Simulation summary

formula  symmetry  case  theory  remark  result  expt.
Hf2Al  P63/mmc  -  LDA  -  ΔE$_f$ -0.29 eV atom⁻¹  -
rhombohedral ordered Cd$_{0.75}$Zn$_{0.25}$Se  #160  -  HSE06  -  calculated VBM–CBM gap 1.55 eV  -
PtCu3  Pm-3m  -  vdW-DF2  -  V/N 14.3 Å³/atom  -
orthorhombic ordered Ba$_2$Zn$_{0.5}$Cd$_{0.5}$  #65  -  PET-OMat-S (machine-learned potential)  -  B$_0$ 14 GPa  -
orthorhombic black P  -  under uniaxial strain of -0.75% in the [100] direction  r²SCAN+D3(BJ)  -  a-axis lattice constant 3.271 Å; b 10.62 Å; unit-cell parameter c 4.466 Å; mass per unit volume 2.651 g/cm^3; mean distance to the closest neighbouring atom 2.201 Å; d$_{min}$(P–first shell) 2.201 Å  P (orthorhombic black phosphorus (A17), Cmce): a = 3.313, b = 10.473, c = 4.374 Å (neutron powder diffraction, on the paper's own axes); unstrained P (black, orthorhombic, Cmce): density = 2.69 g/cm³ (295 K)
rhombohedral As6 Ga7 N1  #146  -  PBEsol  without LO-TO splitting  ω$_{max}$(Γ) 508 1/cm  -
Mg2Hg4Se5S  Cm  +1.5% biaxial strain in the (100) plane, other dimensions held  LDA  doubtful: the gap is so narrow that the bands may be crossed or inverted  calculated lowest direct bandgap 0.029 eV  -
Mg2GaBiO6  R3  -  HSE06  -  ΔE$_f$ -1.90 eV atom⁻¹  -
trigonal Nb2 Ta4 W3  #164  at the lattice parameters of Nb$_2$W$_3$Mo$_4$  AM05  -  DOS near E$_F$ (about ±0.2 eV) 0.882 states/eV per atom  -
orthorhombic Cd1 O3 Zr1  #62  at the lattice parameters of CaZrO$_3$  r²SCAN-L  -  calculated VBM–CBM gap 2.74 eV  -
hexagonal Cd2 La1  #191  -  PBEsol  -  mass per unit volume 7.965 g/cm^3; mean distance to the closest neighbouring atom 3.077 Å; a-axis lattice constant 5.061 Å; unit-cell parameter c 3.418 Å; avg. NN distance at the La site (14 neighbors) 3.390 Å  -
monoclinic Cu2 In1 O4 Sc1  #10  -  r2SCAN  -  ΔE$_f$ -1.97 eV atom⁻¹  -
CaInFeF6  P3m1  -  HSE06  -  V/N 15.1 Å³/atom  -
rhombohedral ordered Ga$_{0.8}$Al$_{0.2}$P$_{0.6}$As$_{0.4}$  #160  -  MACE-MPA-0+D3(BJ) (machine-learned potential)  -  elastic constant C$_{44}$ 35.98 GPa; Poisson's ratio (Voigt–Reuss–Hill average) 0.294; estimated Vickers hardness (empirical correlation) 6.142 GPa; longitudinal wave speed c$_L$ in a polycrystal 5.697 km s⁻¹; transverse elastic wave velocity in the polycrystal 3.079 km s⁻¹; elastic Debye temperature θ$_D$ 369.5 K  -
hexagonal N6 V1 W5  #187  -  PBEsol+DMFT  -  largest persistent d-electron local moment in the paramagnet 0.143 Bohr magnetons; maximum equal-time d-shell moment 1.717 Bohr magnetons; quasiparticle mass enhancement 1.049  -
hexagonal As1 Pd1 Ti1  #189  -  TPSS  -  DOS near E$_F$ (about ±0.2 eV) 0.694 states/eV per atom; DOS spin polarization near E$_F$ 16.98 %; maximum local spin moment 0.433 Bohr magnetons  -
cubic Ag1 Bi1 Cl6 Rb2  #225  -  LDA  -  direction-averaged hole mass m$_h$ (harmonic mean) 0.384 m_e  -
wurtzite BP  #186  under uniaxial strain of +1% in the [11$\bar{2}$0] direction  PET-OMat-S+D3(BJ) (machine-learned potential)  -  E$_{strain}$ 1.321 meV atom⁻¹; tension-positive uniaxial stress 3.720 GPa  -
orthorhombic Pd3 Rb2 Se4  #69  at the lattice parameters of Cs$_2$Pd$_3$Se$_4$  PBEsol  -  calculated VBM–CBM gap 0.86 eV  -
alpha-Bi  -  -  PBEsol  without LO-TO splitting  ω$_{max}$(Γ) 98 1/cm  highest zone-centre phonon = 90 cm⁻¹ (rhombohedral, single crystal, 300 K, Raman scattering)
MoTiSe2Te2  P2/m  -  MS0  -  calculated VBM–CBM gap 0.00 eV  -
tetragonal Cd2 Co1 Ni1  #123  -  r2SCAN  without LO-TO splitting  ω$_{max}$(Γ) 228 1/cm  -
tetragonal Br3 Cl1 F4 K2 Ti2  #107  -  SevenNet-0 (machine-learned potential)  -  ΔE$_f$ -2.44 eV atom⁻¹  -
Ga4NAs2Sb  I-42m  -  PBEsol  doubtful: the gap is so narrow that the bands may be inverted  CBM effective mass 0.03 m_e  -